{"compound": "NiCoFe₂", "space_group": "P3m1, No. 156", "method": "MACE-MPA-0 (machine-learned potential)", "elastic constant C44 [GPa]": 40.96, "isotropic Poisson ratio (VRH)": 0.362, "polycrystalline longitudinal sound velocity [km/s]": 5.245, "transverse sound velocity v_t of the polycrystalline aggregate [km/s]": 2.438, "Debye temperature Θ_D from the average sound velocity [K]": 360.9}
{"compound": "rocksalt NbC", "method": "PW91", "elastic constant C44 [GPa]": 176.4, "isotropic Poisson ratio (VRH)": 0.218, "polycrystalline longitudinal sound velocity [km/s]": 8.685, "transverse sound velocity v_t of the polycrystalline aggregate [km/s]": 5.215, "Debye temperature Θ_D from the average sound velocity [K]": 764.7, "experimental value": "C44 = 150 GPa (rock salt, single crystal), Poisson's ratio = 0.21 (fcc), Debye temperature = 790 K (calorimetric, T³ term of the low-temperature heat capacity)"}
{"compound": "RuRhAl", "space_group": "I4mm", "method": "PET-OMat-S (machine-learned potential)", "elastic constant C44 [GPa]": 148.0, "isotropic Poisson ratio (VRH)": 0.329, "polycrystalline longitudinal sound velocity [km/s]": 5.828, "transverse sound velocity v_t of the polycrystalline aggregate [km/s]": 2.945, "Debye temperature Θ_D from the average sound velocity [K]": 409.8}
{"compound": "InGaTe2", "space_group": "P-6m2", "method": "MACE-MPA-0+D3(BJ) (machine-learned potential)", "elastic constant C44 [GPa]": 7.48}